Crystal	Symmetry	System	Method	Result	measured
NiAs-type titanium monosulfide	-	-2.4% uniaxial strain along [1-100]	GGA-PBEsol	volume 14.1 Å³ per atom	unstrained TiS (P63/mmc): volume 15.18 Å³/atom (diffraction)
tetragonal Cu<sub>8</sub>Ir	I4/mmm, No. 139	+1.5% uniaxial strain along [110]	LDA	density of states within about 0.2 eV of the Fermi level 0.463 states/eV per atom; energy relative to the unstrained cell 0.827 meV/atom; uniaxial stress, positive in tension 1.470 GPa	-
Ba2CrTeO6	Fm-3m	-	r²SCAN	volume 13.6 Å³ per atom	-
rhombohedral Bi<sub>2</sub>Pb<sub>3</sub>Se<sub>6</sub>	R-3m, No. 166	-	GFN1-xTB (tight binding)	volume 25.9 Å³ per atom	-